Computed values

Formula	Space group	Case	Method	Remark	Atomic volume [A^3/atom]	lab value
TiTaRe2	Pmmm	+1% biaxial strain in the (010) plane	PET-OMAD-S (machine-learned potential)	-	15	-
ordered ZnS0.5Se0.5	P3m1	-	PBEsol+D3(BJ)	-	20	-
NaCuO	I4/mmm	(100) biaxial strain, ε = -1.5%	PBE	-	15	unstrained NaCuO (I4/mmm): volume 15.27 Å³/atom (diffraction)
ordered Sn0.1Ge0.8Si0.1	Cm	-	r²SCAN	-	24	-
CoNi2Si6	P-3m1	-3% biaxial strain in the (0001) plane	GFN1-xTB (tight binding)	doubtful: it relaxed to a cell whose proportions differ from the given one's by over 8%	16	-
Li13Sn5	P-3m1	under 6 GPa	WC	-	15	Li13Sn5 (P-3m1) at ambient pressure: volume 18.20 Å³/atom (diffraction)
β-NaFeO2-type ZnGeN2	-	(001) biaxial strain, ε = -3%	PBEsol	-	11	unstrained ZnGeN2 (Pna21): volume 11.40 Å³/atom (diffraction)
GeSi3O8	C2	-	PBE	-	15	-
CuAu-ordered GaP0.5As0.5	-	-	r²SCAN	-	21	-
SrC2N2O2	C2/c	-	PBEsol	-	14	-
Pt2Mo-type VNi2	Immm	at 1.5 GPa	PBE	-	11	VNi2 (Immm) at ambient pressure: volume 11.57 Å³/atom (diffraction)
SiO2	P6322	under 4 GPa	PBE	-	15	SiO2 (P3221) at ambient pressure: volume 12.56 Å³/atom (298 K, diffraction)